At the HSEsol level, PdPtAl₂ (P4/mmm) (at the lattice parameters of Mg₂PtPd) shows a near-Fermi-level density of states (DOS, window half-width ≈ 0.2 eV) of 0.304 states/eV per atom and a Fermi velocity averaged over the Fermi surface of 10.12 10⁵ m/s.
According to HSEsol, VZrHfN₂ (R3m) has a cell volume per atom of 12.2 Å³ per atom.
At the PBEsol level, BaYPt2 (P4/mmm) shows a B0 of 76 GPa.
At the PBEsol level, NaLi2LaP2 (P-3m1) shows a cell volume per atom of 18.6 Å³ per atom.
According to r2SCAN, InNaCs₂I₄ (P2/m) ((001) biaxial strain, ε = +1%) has a cell length a of 8.971 Å, a lattice parameter b of 5.137 Å, a c-axis length of 8.880 Å, a mass density of 3.916 g/cm^3, an average nearest-neighbor distance ⟨dNN⟩ of 3.517 Å and a shortest In–neighbor distance in the first coordination shell of 3.521 Å.
According to PET-OMat-S (machine-learned potential), ordered Zn₀.₇₅Cd₀.₂₅Sb₂ (P1) has a modulus of rigidity (Hill average) of 17.85 GPa, a VRH Young's modulus of 45.75 GPa, a highest Γ-point phonon frequency of the simulation cell of 184.4 cm^-1, an enthalpy of mixing ΔH_mix from the Pna21 end members ZnSb₂ and CdSb₂ of 4.040 meV per atom, a Poisson's ratio (Voigt–Reuss–Hill average) of 0.281 and a longitudinal sound velocity vl (polycrystalline) of 3.337 km/s.
At the PBEsol level, Cu₃YGe (P4mm) (remark: without LO-TO splitting) shows a highest optical phonon frequency at Γ of 273 cm^-1.
According to SevenNet-0 (machine-learned potential), InNb₂ (I4/mmm) has a softest optical mode frequency at q = 0 (negative if unstable) of 127.5 cm^-1.
At the r2SCAN level, Na₃SeF (Pm3̄m) shows a theoretical smallest valence-to-conduction band gap at the same k-point of 3.183 eV.
According to HSE06, ordered Ga₀.₆₂₅Al₀.₃₇₅Sb (R3m) has a cell volume per atom of 29.1 Å³ per atom.
At the HSE06 level, TlZnInCl6 (P312) shows a mass density of 3.717 g/cm^3, an average nearest-neighbor distance ⟨dNN⟩ of 2.575 Å, a cell length a of 6.519 Å, a c-axis length of 7.250 Å and a ⟨dNN⟩ (Zn site, 6-fold coordination) of 2.482 Å.
According to LDA, BPS4 (I222) has a theoretical smallest valence-to-conduction band gap at the same k-point of 2.011 eV. Measurements on BPS4 (alloy, Ibam) find a band gap of 3.3 eV (UV-vis-NIR spectroscopy).
At the PET-MAD-S 1.6 (machine-learned potential) level, OsTaP (P6̄2m) shows a C44 of 69.47 GPa, a Poisson's ratio (Voigt–Reuss–Hill average) of 0.330, a longitudinal sound velocity vl (polycrystalline) of 5.001 km/s, a polycrystalline shear wave velocity of 2.519 km/s and a ΘD (elastic) of 345.9 K.
According to rMS-RPBEl, Zr5TiN6 (P-3m1) has a near-Fermi-level density of states (DOS, window half-width ≈ 0.4 eV) of 0.353 states/eV per atom.
At the r2SCAN0 level, ordered InP₀.₂₅As₀.₅Sb₀.₂₅ (P4̄2m) (remark: doubtful: the run may have ended in a false, metastable or unconverged electronic or spin state) shows a theoretical smallest valence-to-conduction band gap at the same k-point of 0.221 eV.
At the PBEsol level, FeCd3Se4 (P-42m) shows a near-Fermi-level density of states (DOS, window half-width ≈ 0.4 eV) of 0.368 states/eV per atom, a highest Γ-point phonon frequency of the simulation cell of 240.8 cm^-1 and a largest local magnetic moment (spin contribution) of 3.166 μ_B.
According to HSE06+BSE, TeO2 (Fdd2) (+2% biaxial strain in the (001) plane) has an Eb^exc of the direct-exciton ground state of 0.483 eV, an energy of the lowest optically active exciton of 4.428 eV and a RI at 589 nm (incl. excitons) of 2.352. Experiment gives unstrained TeO2 (phase not stated) a refractive index of 2.26 (single crystal, at 630 nm, anomalous Bragg diffraction geometry).
At the LDA level, MgH₄O₂Br₂ (C2/m) (at the lattice parameters of MgH₄O₂I₂) shows a one-third of the trace of the high-frequency dielectric tensor of 2.451 and a mean long-wavelength refractive index of 1.566.
At the HSE06 level, ZnRbAs (P6̄m2) shows a cell volume per atom of 28.8 Å³ per atom.
At the r2SCAN level, RuB2 (Pmmn) (+1% biaxial strain in the (100) plane, other dimensions held) shows a softest optical mode frequency at q = 0 (negative if unstable) of 136.8 cm^-1.
At the HSE06 level, ordered PbSe₀.₅Te₀.₅ (I4̄2d) shows a theoretical band-gap energy of 1.01 eV. In the lab, PbSe0.5Te0.5 (alloy, Fm-3m) shows a band gap of 0.3 eV (300 K, optical gap).
According to LDA, ordered Mg₀.₄Zn₀.₆Te (I4̄m2) has a formation energy from the elements of -0.46 eV atom⁻¹.
According to LDA, half-Heusler NiLuSb (under 4 GPa pressure) has a theoretical smallest valence-to-conduction band gap at the same k-point of 1.365 eV.
According to HISS, AuPd₃ (I4/mmm) (under 2 GPa pressure) (remark: doubtful: it relaxed to a cell whose proportions differ from the given one's by over 8%; without LO-TO splitting) has a highest optical phonon frequency at Γ of 202 cm^-1.
At the r2SCAN+SOC level, ZrHfN (Cmmm) shows a near-Fermi-level density of states (DOS, window half-width ≈ 0.2 eV) of 0.410 states/eV per atom.
At the TM level, In₂AlPd₉ (Immm) shows a near-Fermi-level density of states (DOS, window half-width ≈ 0.4 eV) of 0.535 states/eV per atom.
At the r2SCAN level, rock-salt NaBr (Fm3̄m) shows a cell volume per atom of 25.9 Å³ per atom. Measurements on it find a volume of 26.64 Å³/atom (diffraction).
At the r2SCAN+rVV10 level, PtSn₂S₃Se₃ (Cm) (under 1 GPa pressure) shows a cell volume per atom of 22.5 Å³ per atom.
At the PBEsol level, Ti4Zr4BiSb3 (Amm2) shows a formation energy from the elements of -0.44 eV atom⁻¹.
According to r2SCAN, Ga (R3̄m) has a mass density of 5.342 g/cm^3, an average nearest-neighbor distance ⟨dNN⟩ of 2.519 Å, a cell length a of 7.001 Å, a c-axis length of 18.38 Å and a mean first-shell distance at the Ga site of 2.630 Å. When Ga (alpha (A11), Cmce) is measured, the density is 5.91 g/cm³.
At the MACE-MPA-0 (machine-learned potential) level, ordered TiTaSe₀.₇₅S₀.₂₅ (I4mm) (remark: doubtful: it includes the strain energy of another functional's geometry) shows a formation energy from the elements of -0.79 eV atom⁻¹.
At the HSE06 level, SnMgCuAgTe₄ (I4̄) shows a theoretical band-gap energy of 0.83 eV.